Benchmark for Rb2O3 (I-43d)

Density
- lab: 3.53 g/cm³ (273 K)
- calculated, PBE: 3.52 g/cm³

Formation energy
- lab: -508.7 kJ/mol, or -1.0545 eV/atom (formation enthalpy, 298 K)
- lab: -527.5 kJ/mol, or -1.093 eV/atom (formation enthalpy, 298 K)
- calculated, PBE: -0.909 eV/atom

Volume
- lab: 20.03 Å³/atom (diffraction)
- calculated, PBE: 20.68 Å³/atom